Formula & Symmetry & Case & Theory & Atomic volume [A^3/atom] & expt. \\
\hline
Zr$_3$Al$_3$C$_5$ & No. 194 & +2% biaxial strain in the (0001) plane & r²SCAN & 12.6 & - \\
Ti$_2$CS$_2$ & No. 139 & - & PBE+D3(BJ) & 16.6 & - \\
BiF3 & Pnma & +2% biaxial strain in the (001) plane & GGA-PBEsol & 13.6 & unstrained BiF3 (Fm-3m): volume 12.09 Å³/atom (295 K, diffraction) \\
La$_3$YO$_6$ & No. 156 & - & MACE-MPA-0 (machine-learned potential) & 15.9 & - \\